DFT (r2SCAN) gives a (100) film of Ca2MgPt2 (about 9 Å thick, with Sr for the outermost Ca) a work function φ of 2.80 eV. DFT-PBEsol gives a mercury-on-aluminum substitution in Al1 N2 Sc1 (Pmc2<sub>1</sub>) (1 out of 8) an energy of substitution of 5.73 eV. hybrid DFT (HSE06) predicts that the Cs1 I3 Zn1 (001) surface (C2/m) (12.3 Å thick layer) has a calculated lowest direct band-gap energy E<sub>dir</sub> of 4.498 eV. DFT (r2SCAN) gives the neutral tungsten vacancy (next to 6 N) in C1 N2 Ta1 W2 (P3m1) (relative to the pure elements, supercell of 24 atoms) an E<sub>f</sub> of 0.06 eV. PBEsol+U predicts that a rhenium-on-molybdenum substitution in Ca1 Mo1 O4 (C2/c) (1 out of 4) has a M<sub>tot</sub> per cell of 1 Bohr magnetons and a largest atomic spin magnetic moment of 0.629 Bohr magnetons. DFT-PBEsol gives the neutral palladium vacancy in As1 Pd1 Ru1 (F-43m) (supercell of 48 atoms) a density of states within about 0.4 eV of the Fermi energy of 0.552 states/eV per atom. DFT (r2SCAN) gives the C4 Ta1 W2 Zr1 (100) surface (P2<sub>1</sub>/m) (11.9 Å thick layer) a ⟨d<sub>NN</sub>⟩ of 2.096 Å, a vertical distance between the film's topmost and bottommost nuclei of 10.89 Å and a shortest interatomic distance of 1.931 Å. DFT (LDA) predicts that the S2 Sb5 Se5 (100) surface (C2/m) (6.6 Å thick layer) (remark: doubtful: it includes the strain energy of another functional's geometry) has a surface energy σ of 0.46 J/m^2. DFT (r2SCAN) predicts that Rh6 Ta7 (R-3m) has a cell volume per atom of 16.0 Å3/atom. hybrid DFT (HSE06) predicts that a film, in (10-10) orientation, of Cu1 Ni1 Sr2 (≈7-Å-thick layer, indices in the ordered crystal's lattice basis) (remark: doubtful) has a density of states within about 0.2 eV of the Fermi energy of 0.679 states/eV per atom. DFT (r2SCAN) gives Ce1 In4 Pd1 (Cmcm) (remark: doubtful: differences from other cells or methods may come from unequal k-meshes, smearings or other settings) a spin polarization near E<sub>F</sub> of 37.48 %. DFT (r2SCAN) predicts that Ge1 Ir1 (Pnma) has a cell volume per atom of 15.6 Å3/atom. Measurements on it find a volume of 15.37 Å³/atom (diffraction).